cubic cadmium(II) fluoride / DFT (LDA) / volume: 12.5 Å³ per atom [measured: volume 13.03 Å³/atom (diffraction)]
indium gallium aluminum oxide InGa<sub>2</sub>AlO<sub>6</sub> (#8), at 9 GPa / HSE06@PBE / calculated smallest direct gap: 4.127 eV
calcium titanium manganese oxide Ca<sub>2</sub>TiMnO<sub>6</sub> (#123) / DFT (PBEsol) (remark: not the ground state; doubtful) / density of states within about 0.2 eV of the Fermi level: 0.067 states/eV per atom / spin polarisation near the Fermi level: 97.69 %
MnFePt<sub>3</sub>Ni<sub>3</sub> intermetallic (#115), +3% biaxial strain in the (001) plane / DFT (PBE) / net magnetic moment: 1.26 μB per atom
cobalt monoxide (#119), +3.6% shear strain between [110] and [001] / SevenNet-0 (machine-learned potential) (remark: doubtful) / energy relative to the unstrained cell: 2.015 meV/atom / shear stress: 1.492 GPa
indium gallium aluminum phosphide In<sub>2</sub>GaAl<sub>2</sub>P<sub>5</sub> (#8), -3% biaxial strain in the (010) plane / DFT (PBE) / lattice constant a: 12.90 Å / lattice constant b: 4.099 Å / lattice constant c: 9.547 Å / density: 3.835 g/cm³ / mean distance to the nearest neighbour: 2.381 Å / shortest distance from P to its first shell of neighbours: 2.334 Å
barium strontium zirconium oxide BaSrZr<sub>2</sub>O<sub>6</sub> (#38), +1% uniaxial strain along [001], other dimensions held / HSE06@PBE / calculated smallest direct gap: 5.447 eV
lithium metagermanate (#36), +1% biaxial strain in the (010) plane, other dimensions held / DFT (r2SCAN) / energy relative to the unstrained cell: 1.202 meV/atom / mean in-plane stress, positive in tension: 1.784 GPa
ZrTiVN3 (P3m1), -2% biaxial strain in the (11-20) plane / MACE-MPA-0 (machine-learned potential) / volume: 9.9 Å³ per atom
nitratine (NaNO3) (R-3c), +1.5% biaxial strain in the (0001) plane / HSE06@PBE / calculated band gap: 5.21 eV
ordered Ge<sub>0.5</sub>Si<sub>0.5</sub>O<sub>2</sub> (#216) / rigid-ion Morse (force field) / volume: 18.9 Å³ per atom
GaAlNAs (P3m1) / DFT (PBE) / formation energy: -0.21 eV per atom
calcium aluminum silicide CaAl<sub>2</sub>Si<sub>2</sub> (#164) / DFT (PBE) / density of states within about 0.2 eV of the Fermi level: 0.137 states/eV per atom
indium gallium oxide InGaO<sub>3</sub> (#148) / DFT (PBEsol) / volume: 11.2 Å³ per atom [measured: InGaO3 (P63/mmc): volume 11.42 Å³/atom (diffraction)]
RbNaO8I2 (R3m) / PBE+D3(BJ) / formation energy: -0.64 eV per atom
BeTe (F-43m) / DFT (PBE) / volume: 22.8 Å³ per atom
AlGaAs2 (Pmn21) / DFT (PBEsol) / shear modulus (Hill average): 39.35 GPa / Young's modulus (Hill average): 99.77 GPa
MgGeN2 (R-3m) / DFT (PBE) / lowest optical phonon at the zone centre (negative if imaginary): 215.4 cm⁻¹
L12 trinickel silicide, -1% biaxial strain in the (001) plane / AM05 / lowest optical phonon at the zone centre (negative if imaginary): 202.2 cm⁻¹
PtAgPb intermetallic (#74) / DFT (PBE) / density of states within about 0.2 eV of the Fermi level: 0.635 states/eV per atom
magnesite (magnesium carbonate), +3% biaxial strain in the (0001) plane / PET-MAD-S 1.6 (machine-learned potential) / lowest optical phonon at the zone centre (negative if imaginary): 201.8 cm⁻¹
Zn2SSe (R3m) / DFT (PBE) / lattice constant a: 3.947 Å / lattice constant c: 19.36 Å / density: 4.611 g/cm³ / mean distance to the nearest neighbour: 2.387 Å / shortest distance from Zn to its first shell of neighbours: 2.353 Å / longest distance from Zn to its first shell of neighbours: 2.479 Å
Sc3Fe20B6 (Fm-3m) / DFT (PBE) / volume: 10.8 Å³ per atom
wurtzite magnesium telluride, +2.4% biaxial strain in the (0001) plane, other dimensions held / DFT (PBE) / calculated smallest direct gap: 2.114 eV [measured: unstrained MgTe (β, wurtzite, P63mc): band gap 3.49 eV (direct)]
ordered Hf<sub>0.5</sub>Zr<sub>0.5</sub> (#187), +3% biaxial strain in the (0001) plane / DFT (PBEsol) / lattice constant a: 3.264 Å / lattice constant c: 4.954 Å / density: 9.797 g/cm³ / mean distance to the nearest neighbour: 3.112 Å / shortest distance from Zr to its first shell of neighbours: 3.112 Å / longest distance from Zr to its first shell of neighbours: 3.264 Å
copper indium scandium oxide Cu<sub>4</sub>In<sub>3</sub>ScO<sub>8</sub> (#10) / DFT (r2SCAN) / mean electron effective mass: 0.54 electron masses
W4Se5Te3 (P3m1), -1% uniaxial strain along [1-100] / r2SCAN+rVV10 (remark: doubtful) / mean electron effective mass: 0.45 electron masses
ZrNb<sub>3</sub>Si<sub>2</sub>Ge<sub>2</sub> (#25), +0.8% biaxial strain in the (001) plane / DFT (PBEsol) / longest distance from Nb to its first shell of neighbours: 3.195 Å / strain normal to the (001) plane: -0.869 %
ordered ScGe<sub>0.5</sub>Si<sub>0.5</sub> (#38), +0.5% biaxial strain in the (001) plane / DFT (PBEsol) / density of states within about 0.2 eV of the Fermi level: 0.507 states/eV per atom / mean Fermi velocity: 4.418 10⁵ m/s / energy relative to the unstrained cell: 0.644 meV/atom / mean in-plane stress, positive in tension: 1.275 GPa
Co<sub>3</sub>Ni<sub>3</sub>P<sub>2</sub>As<sub>4</sub> (#8), +1.6% biaxial strain in the (010) plane / MACE-MPA-0 (machine-learned potential) / volume: 13.6 Å³ per atom
sodium silver lithium sulfide NaAg<sub>3</sub>Li<sub>4</sub>S<sub>4</sub> (#215), +1% biaxial strain in the (001) plane / DFT (LDA) / energy relative to the unstrained cell: 0.939 meV/atom / mean in-plane stress, positive in tension: 0.897 GPa
hafnium zirconium vanadium oxide Hf<sub>2</sub>ZrVO<sub>8</sub> (#65) / DFT (r2SCAN) / volume: 11.9 Å³ per atom